Mo5W [P2/m, monoclinic], -1.5% axial strain along [100] at fixed cross-section | PBE | calculated E_gap: 0.00 eV
Ge2NbTa2V [P3m1, trigonal] | rev-vdW-DF2 | calculated E_gap: 0.00 eV
PbSnSTe [P21/m] | mBJ | calculated E_gap: 0.51 eV
Pb2ZrTiS6 [Amm2] | optB88-vdW | calculated E_gap: 0.65 eV
Hg2Zn3S2Se3 [R3m] | HSEsol | calculated E_gap: 0.69 eV
BiCuP2Se6 [P-31c, trigonal], +1.5% axial strain along [11-20] at fixed cross-section | revPBE+D3 | calculated E_gap: 0.54 eV; vs experiment: unstrained BiCuP2Se6 (P-31c): band gap = 1.2 eV (powder, 295 K, diffuse reflectance)
CsLiO6Ta2 [Fm-3m, cubic] | HSE06@PBE | calculated E_gap: 3.90 eV
Br6Rb2Se [Fm-3m, cubic], cell parameters taken from K2SeBr6 | LDA | calculated E_gap: 1.40 eV
O6TeW [R-3, rhombohedral] | PBE0@PBE | calculated E_gap: 4.19 eV
O5Pb2W [C2/m, monoclinic] | LAK | calculated E_gap: 3.36 eV; vs experiment: optical gap = 3.9 eV (at an unstated temperature, by ultraviolet and visible reflectance, on a powder)
zinc-blende AlP [F-43m] | GW (G₀W₀@PBE) | calculated E_gap: 2.37 eV; vs experiment: band gap = 2.5 eV (sphalerite, 298 K)
CoCuTe4 [P21/c], +3% biaxial strain in the (001) plane | PBEsol | calculated E_gap: 0.00 eV